First-principles data

compound  space group  case  measured  method  remark  result
LuHf$_2$NbO$_8$  I-4m2  -  -  HSE06  -  atomic volume 13 Å³ per atom
BiSF  P3m1  -  -  SevenNet-l3i5+D3(BJ) (machine-learned potential)  -  atomic volume 20 Å³ per atom
Ir$_7$In  Fm-3m  -  -  MACE-MPA-0 (machine-learned potential)  -  enthalpy of formation 0.0 eV/atom
Cs$_3$Cl$_2$Br  P-6m2  uniaxial strain ε = +0.8% along [0001]  -  PET-OMat-S (machine-learned potential)  -  strain energy 0.170 meV/atom; uniaxial stress (tension positive) 0.153 GPa
ordered Mg$_{0.2}$Hg$_{0.4}$Zn$_{0.4}$Te  C222$_1$  -  -  AK13  -  directionally averaged hole effective mass (harmonic mean) 0.328 m_0
Y$_2$Ni$_3$  Cmce  -  -  r2SCAN+rVV10  -  average DOS within approximately ±0.2 eV of the Fermi level 0.680 states/eV per atom
Co2Cu4Al9  P-3m1  -  -  PBEsol  -  atomic volume 14 Å³ per atom
Cs$_2$MnF$_2$Br$_4$  I4/mmm  -  -  PBEsol  doubtful  directionally averaged hole effective mass (harmonic mean) 0.969 m_0
Co$_8$BC$_3$  C2/m  ferromagnetic (010) planes stacked antiferromagnetically  -  PBEsol  doubtful  magnetic moment per atom 0.1 μB per atom
CaCu4SbAs  Cmmm  at 12 GPa  -  r²SCAN  -  atomic volume 15 Å³ per atom
FeV$_2$Si$_2$  P4/mbm  -  -  r2SCAN+rVV10  -  magnetic moment per atom 0.6 μB per atom
ordered AlSb$_{0.6}$As$_{0.4}$  C2  -  -  r2SCAN+D3(BJ)  -  directionally averaged hole effective mass (harmonic mean) 0.275 m_0
NbRu$_5$Al$_4$  P4/mmm  3 GPa  -  PBEsol  -  calculated band-gap energy 0.0 eV
Hf$_2$CAs  P6$_3$/mmc  -  -  SevenNet-0 (machine-learned potential)  without LO-TO splitting  highest-frequency Γ mode without LO–TO splitting 439 cm^-1
AuBiTe  C2/c  +1.6% (001) biaxial strain  -  PBEsol0  -  atomic volume 29 Å³ per atom
MnGe$_2$  P4/mmm  ferromagnetic (001) planes stacked antiferromagnetically  -  r²SCAN  -  magnetic moment per atom 0.0 μB per atom
Cs$_2$YScTe$_4$  P-3m1  -  -  PBEsol  -  ε(0) 15
MgS  P6$_3$mc  initial structure: P63mc  MgS (niningerite, Fm-3m): formation enthalpy -348 kJ/mol (298.15 K)  PET-OMAD-S (machine-learned potential)  -  enthalpy of formation -1.4 eV/atom
Zr3Ti2Se10  C2/m  -  -  HSE06+D3(BJ)  -  calculated band-gap energy 0.6 eV
Ni$_3$AuS  Pm-3m  -  -  SOGGA  -  Voigt–Reuss–Hill shear modulus 38.94 GPa; modulus of elasticity (Hill average) 108.5 GPa; C11 374.8 GPa; C12 64.89 GPa; C44 7.17 GPa; ν$_{VRH}$ 0.393
K2NiF4-type Ca$_2$GeO$_4$  -  uniaxial strain ε = +1.5% along [110]  unstrained Ca2GeO4 (Pnma): volume 14.46 Å³/atom (295 K, diffraction)  PBEsol  -  atomic volume 12 Å³ per atom
HfSi$_3$C$_4$  Amm2  Pm-type ordering  -  M06-HF  -  median optical transition energy 11.71 eV
Mo$_3$Ir  P3m1  in the unit cell of Ru$_3$Ir  -  PBEsol  -  average DOS within approximately ±0.4 eV of the Fermi level 0.968 states/eV per atom
BaIn$_6$Pb$_2$  P4/mmm  -  -  PBEsol  -  average DOS within approximately ±0.2 eV of the Fermi level 0.569 states/eV per atom